DFT (r2SCAN) predicts that ordered W0.5Mo0.5O3 in P21/c, monoclinic has a cell volume per atom of 13.4 A^3/atom.
DFT (r2SCAN) gives NaPt4Ga2 in P42/mnm (no spin) a cell volume per atom of 17.0 A^3/atom.
DFT (r2SCAN) gives GePtTe in P213, cubic a cell volume per atom of 20.8 A^3/atom.
DFT (r2SCAN) gives SrMgTiO4 in P2/c a cell volume per atom of 13.1 A^3/atom.
DFT (r2SCAN) gives B4Co2MgNi2 in P42mc, tetragonal a cell volume per atom of 9.1 A^3/atom.
DFT (r2SCAN) gives O6Pb2TcTi in Pm, monoclinic a cell volume per atom of 12.6 A^3/atom.
r2SCAN+U predicts that Li4O7V3 in P1, triclinic has a cell volume per atom of 8.6 A^3/atom.
DFT (r2SCAN) predicts that CeMn2 in Fd-3m, cubic has a cell volume per atom of 19.7 A^3/atom.
r2SCAN+rVV10 gives Br4K2Zn in P21, monoclinic a cell volume per atom of 32.1 A^3/atom. In the lab, Br4K2Zn (P21) shows a volume of 32.63 Å³/atom (144 K, diffraction).
DFT (r2SCAN) predicts that RbCr2F6 in C2 has a cell volume per atom of 15.3 A^3/atom.
hybrid DFT (HSE06) gives ILuO in P4/nmm, tetragonal a cell volume per atom of 24.9 A^3/atom. In the lab, it shows a volume of 22.80 Å³/atom (293 K, diffraction).
DFT (r2SCAN) gives N2NaV in P4/nmm, tetragonal a cell volume per atom of 12.6 A^3/atom.